rock-salt InN / PBE+D3 / mean atomic volume: 13 Å^3/atom [experiment: InN (P63mc): volume 15.39 Å³/atom (diffraction)]
CuFeV4O12 (#5) / PBE+U / E_f: -2.1 eV/atom
Li3LaBi2 (P-3m1), +2% biaxial strain in the (0001) plane, other dimensions held / PET-OMat-S (machine-learned potential) / lowest zone-center optical phonon frequency (negative if imaginary): 57.34 1/cm
Li4CuMnO4 (P2/m) / PBE / density of states within about 0.2 eV of the Fermi energy: 0.300 states/eV per atom / DOS spin polarization near EF: -99.64 % / largest on-site spin moment: 3.096 μB
cubic CaZrO3 (Pm-3m) / r2SCAN / mean atomic volume: 14 Å^3/atom [experiment: volume 12.99 Å³/atom (diffraction)]
HfSnS4 (#12) / PBE+D3(BJ) / crystal density: 5.284 g cm⁻³ / nearest-neighbor distance averaged over all atoms: 2.549 Å / cell length a: 13.12 Å / lattice constant b: 3.624 Å / c-axis lattice parameter: 6.358 Å / β (conventional cell): 117.8 deg
MnFe3 (#123) / PBEsol / density of states within about 0.2 eV of the Fermi energy: 1.033 states/eV per atom / average Fermi velocity: 2.417 10⁵ m/s / DOS spin polarization near EF: 42.35 % / largest on-site spin moment: 2.284 μB
Dy2CoGe2 (#12) / PBE / cell length a: 10.45 Å / lattice constant b: 4.189 Å / c-axis lattice parameter: 10.20 Å / β (conventional cell): 117.6 deg
B12PbSn (P4/mmm) / LDA / calculated bandgap: 0.7 eV
CrPbO4 (#65) / BLYP / calculated bandgap: 0.0 eV [experiment: CrPbO4 (P21/c): band gap 2.3 eV]
PdCuIr4 (#123) / PBE (remark: doubtful) / density of states within about 0.2 eV of the Fermi energy: 1.414 states/eV per atom
rock-salt PbSe (Fm-3m) / PBEsol / polycrystalline Poisson's ratio ν (Hill average): 0.263 / longitudinal wave speed cL in a polycrystal: 3.352 km/s / transverse acoustic velocity vT in polycrystalline form: 1.899 km/s / Debye temperature from elastic constants: 206.1 K [experiment: Poisson's ratio 0.27 (polycrystal), longitudinal speed of sound 3200 m/s, or 3.2 km/s (300 K, ultrasonic pulse-echo), transverse speed of sound 1.75 km/s (300 K, ultrasonic pulse-echo), Debye temperature 141 K (rock-salt)]